Calculated properties

| compound | space group | case | method | result | measured |
|---|---|---|---|---|---|
| WRu3Si2 | P4/mmm | - | r2SCAN | elongation of the equilibrium morphology 1; flatness of the crystal's equilibrium form 1.05; Wulff-shape surface energy Σγ_hkl A_hkl/ΣA_hkl 2.402 J/m²; nanoparticle formation energy (size 5 nm) -0.219 eV atom⁻¹; ECS sphericity 0.94 | - |
| CsGeTaS5 | P-1 | - | r2SCAN | volume 28 Å^3/atom | - |
| BaLaZnTe3 | Pnma | - | r²SCAN+rVV10 | formation energy from the elements -1.5 eV atom⁻¹ | - |
| Zn2SnO4 | P4122 | - | HSE06 | theoretical E_g^dir 3.29 eV | - |
| M'-type dysprosium tantalate | - | (11-1)-oriented surface | r2SCAN | surface energy γ 1.0 J/m² | - |
| Cr3AlB4 | Pmmm | (001)-oriented surface | RPBE | RPBE-calculated hydrogen adsorption energy ΔE_H* -0.338 eV; RPBE E_ad(CO) -1.72 eV; RPBE-calculated ΔE_ads(H) − ΔE_ads(CO) 1.38 eV | - |
| chalcopyrite lithium gallium telluride | - | - | r²SCAN+rVV10 | net magnetic moment μ 0.0 μB per atom | - |
| TlCu3Te3 | R-3 | - | r2SCAN | net magnetic moment μ 0.0 μB per atom | - |
| Cd2SnSiP4 | I-4 | - | HSE06 | theoretical E_g^dir 2.03 eV | - |
| Cd4ZnTe5 | R3m | - | r²SCAN+rVV10, averaged at 300 K | average hole effective mass 0.64 m0 | - |
| CsCuPdS5 | P2_1/m | - | r²SCAN+rVV10 | volume 23 Å^3/atom | - |
| HfSn7O16 | Immm | (100)-oriented surface | r2SCAN | surface energy γ 1.3 J/m² | - |
| Ga2SiS | I-42d | - | r2SCAN | r2SCAN electronic dielectric constant 10.19 | - |
| perovskite HoVO3 | - | - | r²SCAN+U+rVV10 | formation energy from the elements -3.3 eV atom⁻¹ | - |
| InGaS3 | Cmc2_1 | - | HSE06 | theoretical E_g^dir 2.92 eV; theoretical E_g^SOC 2.76 eV | InGaS3 (P61): band gap 2.73 eV (imaging spectroscopic ellipsometry) |
| Ta8Ir | R-3 | - | r2SCAN | volume 17 Å^3/atom | - |